Within GGA-PBEsol, Nb<sub>4</sub>CoPt<sub>3</sub>Al<sub>4</sub> (space group No. 6) is found to have a density of states N(E) averaged over approximately E<sub>F</sub> ± 0.4 eV of 0.627 states/eV per atom.

Within BLYP, Na<sub>2</sub>Fe<sub>2</sub>OSe<sub>2</sub> (space group No. 139) (parallel spins) is found to have a density of states N(E) averaged over approximately E<sub>F</sub> ± 0.4 eV of 0.480 states/eV per atom, a spin polarisation of the electronic states near the Fermi level of -81.55 % and a largest local magnetic moment (spin contribution) of 3.455 Bohr magnetons. When Na2Fe2OSe2 (I4/mmm) is measured, the ordered moment is 3 μB (powder, for Fe, 57Fe Mössbauer hyperfine field extrapolated to 0 K).

VCo<sub>3</sub> (space group No. 194) (ε<sub>biax</sub> = -3% in the (10-10) plane) was studied in HSE, where its density of states N(E) averaged over approximately E<sub>F</sub> ± 0.4 eV equals 0.329 states/eV per atom, its strain energy equals 37.82 meV/atom and its average in-plane stress (σ<sub>xx</sub> + σ<sub>yy</sub>)/2 (tensile > 0) equals -20.38 GPa.

Within MS-PBEl, Nb8Ni3Ru (space group C2/m) is found to have a density of states N(E) averaged over approximately E<sub>F</sub> ± 0.4 eV of 0.973 states/eV per atom.

Within r²SCAN, W<sub>5</sub>Ge<sub>3</sub> (space group No. 140) ((001) biaxial strain, ε<sub>∥</sub> = -3%, ε<sub>⊥</sub> = 0) is found to have a density of states N(E) averaged over approximately E<sub>F</sub> ± 0.4 eV of 0.562 states/eV per atom, a strain energy of 59.75 meV/atom and an average in-plane stress (σ<sub>xx</sub> + σ<sub>yy</sub>)/2 (tensile > 0) of -22.41 GPa.

Within HSE, SrLaZn<sub>2</sub>Si<sub>2</sub> (space group No. 51) is found to have a density of states N(E) averaged over approximately E<sub>F</sub> ± 0.4 eV of 0.411 states/eV per atom.

Within GGA-PBEsol, Cs<sub>2</sub>Li<sub>4</sub>ReO<sub>6</sub> (space group No. 164) is found to have a density of states N(E) averaged over approximately E<sub>F</sub> ± 0.4 eV of 0.343 states/eV per atom, a spin polarisation of the electronic states near the Fermi level of 56.26 %, a shear modulus (VRH average) of 34.53 GPa, a modulus of elasticity (Hill average) of 87.00 GPa, an elastic stiffness coefficient c<sub>11</sub> of 123.6 GPa and an elastic stiffness coefficient c<sub>12</sub> of 40.88 GPa.

Within GGA-PBEsol, Rh2ZnPdBi8 (space group Cmmm) is found to have a density of states N(E) averaged over approximately E<sub>F</sub> ± 0.4 eV of 0.415 states/eV per atom and a configurational energy (I4/mmm ordering taken as zero) of 4.121 meV/atom.

Within HSE, Fe<sub>2</sub>Ir<sub>3</sub> (space group No. 12) (up-up-down spin configuration) is found to have a density of states N(E) averaged over approximately E<sub>F</sub> ± 0.4 eV of 0.539 states/eV per atom, a spin polarisation of the electronic states near the Fermi level of -4.00 % and a largest local magnetic moment (spin contribution) of 3.409 Bohr magnetons.

RhSn<sub>2</sub> (space group No. 62) was studied in r²SCAN, where its density of states N(E) averaged over approximately E<sub>F</sub> ± 0.4 eV equals 0.448 states/eV per atom and its energy per atom referenced to the Fddd structure equals 75.27 meV/atom.

Within PBEsol+SOC, Co<sub>3</sub>Si (space group No. 221) (ferromagnetic (111) sheets with alternating magnetization) is found to have a density of states N(E) averaged over approximately E<sub>F</sub> ± 0.4 eV of 1.548 states/eV per atom, a largest local magnetic moment (spin contribution) of 0.000 Bohr magnetons and an E − E(FM start) of 4.03 meV per Co atom.

Within HSE, CMn2 (space group C2/m) (spins up-down-up-down) is found to have a density of states N(E) averaged over approximately E<sub>F</sub> ± 0.4 eV of 0.322 states/eV per atom, a spin polarisation of the electronic states near the Fermi level of 7.25 % and a largest local magnetic moment (spin contribution) of 2.829 Bohr magnetons.

Within GGA-PBEsol, RhIn3 (space group P42/mnm) is found to have a density of states N(E) averaged over approximately E<sub>F</sub> ± 0.4 eV of 0.317 states/eV per atom.

In<sub>6</sub>N<sub>3</sub>P<sub>2</sub>As (space group No. 25) was studied in GGA-PBEsol, where its density of states N(E) averaged over approximately E<sub>F</sub> ± 0.4 eV equals 0.200 states/eV per atom.

Within MS-B86bl, MnIr<sub>3</sub>O<sub>8</sub> (space group No. 166) is found to have a density of states N(E) averaged over approximately E<sub>F</sub> ± 0.4 eV of 0.648 states/eV per atom, a spin polarisation of the electronic states near the Fermi level of 4.49 % and a largest local magnetic moment (spin contribution) of 3.022 Bohr magnetons.

TiNi3 (space group P21/m) was studied in GGA-PBEsol, where its density of states N(E) averaged over approximately E<sub>F</sub> ± 0.4 eV equals 0.889 states/eV per atom.

Zr<sub>3</sub>Ni<sub>4</sub>Ge<sub>4</sub> (space group No. 71) (ε<sub>biax</sub> = -2.4% in the (001) plane) was studied in GGA-PBEsol, where its density of states N(E) averaged over approximately E<sub>F</sub> ± 0.4 eV equals 0.445 states/eV per atom, its strain energy equals 19.70 meV/atom and its average in-plane stress (σ<sub>xx</sub> + σ<sub>yy</sub>)/2 (tensile > 0) equals -8.973 GPa.

Zr<sub>4</sub>Ni<sub>4</sub>LiAg (space group No. 83) was studied in r²SCAN, where its density of states N(E) averaged over approximately E<sub>F</sub> ± 0.4 eV equals 0.694 states/eV per atom.

NiGa<sub>2</sub>P<sub>3</sub> (space group No. 8) was studied in LDA, where its density of states N(E) averaged over approximately E<sub>F</sub> ± 0.4 eV equals 0.496 states/eV per atom.

Fe<sub>2</sub>PdPtTe<sub>8</sub> (space group No. 12) (ε<sub>biax</sub> = -1% in the (001) plane) was studied in r²SCAN (remark: doubtful: the run may have ended in a false, metastable or unconverged electronic or spin state), where its density of states N(E) averaged over approximately E<sub>F</sub> ± 0.4 eV equals 0.529 states/eV per atom, its spin polarisation of the electronic states near the Fermi level equals -27.13 % and its largest local magnetic moment (spin contribution) equals 1.749 Bohr magnetons.

TaV<sub>3</sub>Cu<sub>2</sub> (space group No. 1) was studied in GGA-PBEsol, where its density of states N(E) averaged over approximately E<sub>F</sub> ± 0.4 eV equals 0.880 states/eV per atom and its configurational energy (Amm2 ordering taken as zero) equals 19.81 meV/atom.

Within GGA-PBEsol, Sc<sub>2</sub>Ni<sub>2</sub>S<sub>7</sub> (space group No. 227) is found to have a density of states N(E) averaged over approximately E<sub>F</sub> ± 0.4 eV of 0.365 states/eV per atom.

Sc<sub>3</sub>UCo<sub>6</sub>Ge<sub>2</sub> (space group No. 156) (ε<sub>biax</sub> = +3% in the (0001) plane) was studied in r²SCAN+SOC, where its density of states N(E) averaged over approximately E<sub>F</sub> ± 0.4 eV equals 0.925 states/eV per atom, its strain energy equals 20.73 meV/atom and its average in-plane stress (σ<sub>xx</sub> + σ<sub>yy</sub>)/2 (tensile > 0) equals 7.466 GPa.

ordered TiTa<sub>0.5</sub>Nb<sub>0.5</sub>Co<sub>2</sub>Al<sub>2</sub> (space group No. 8) was studied in GGA-PBEsol, where its density of states N(E) averaged over approximately E<sub>F</sub> ± 0.4 eV equals 0.685 states/eV per atom.

Within MS1, NiCu<sub>4</sub> (space group No. 84) (at 12 GPa) is found to have a density of states N(E) averaged over approximately E<sub>F</sub> ± 0.4 eV of 0.471 states/eV per atom.

Within MS-PBEl, Co<sub>2</sub>Pt (space group No. 12) (non-spin-polarized) is found to have a density of states N(E) averaged over approximately E<sub>F</sub> ± 0.4 eV of 1.852 states/eV per atom.

Within r²SCAN, CuClI (space group No. 2) (P-1 configuration, 54% heteroatomic pairs) is found to have a density of states N(E) averaged over approximately E<sub>F</sub> ± 0.4 eV of 0.514 states/eV per atom.

SnSi<sub>5</sub> (space group No. 164) was studied in LAK, where its density of states N(E) averaged over approximately E<sub>F</sub> ± 0.4 eV equals 0.194 states/eV per atom.

Ga<sub>2</sub>Al<sub>5</sub>As<sub>4</sub>Bi<sub>3</sub> (space group No. 160) (at the lattice parameters of Ga<sub>2</sub>Al<sub>5</sub>P<sub>4</sub>Bi<sub>3</sub>) was studied in r²SCAN, where its density of states N(E) averaged over approximately E<sub>F</sub> ± 0.4 eV equals 0.039 states/eV per atom, its shear modulus (VRH average) equals 34.57 GPa, its modulus of elasticity (Hill average) equals 89.99 GPa, its elastic stiffness coefficient c<sub>11</sub> equals 128.7 GPa, its elastic stiffness coefficient c<sub>12</sub> equals 52.65 GPa and its elastic stiffness coefficient c<sub>13</sub> equals 43.55 GPa.

ordered Pd<sub>5</sub>Se<sub>0.5</sub>S<sub>3.5</sub> (space group No. 1) (-2% [010] uniaxial strain) was studied in GGA-PBEsol, where its density of states N(E) averaged over approximately E<sub>F</sub> ± 0.4 eV equals 0.423 states/eV per atom, its strain energy equals 1.896 meV/atom and its axial stress under uniaxial loading (tensile positive) equals -1.787 GPa.

Ti<sub>5</sub>Pb<sub>3</sub> (space group No. 193) was studied in SOGGA, where its density of states N(E) averaged over approximately E<sub>F</sub> ± 0.4 eV equals 1.020 states/eV per atom.

Within r²SCAN+rVV10, Mn2Cd5Ga (space group Pbam) (on the lattice of Mn2Zn5Ga) is found to have a density of states N(E) averaged over approximately E<sub>F</sub> ± 0.4 eV of 0.366 states/eV per atom, a spin polarisation of the electronic states near the Fermi level of -31.58 % and a largest local magnetic moment (spin contribution) of 3.173 Bohr magnetons.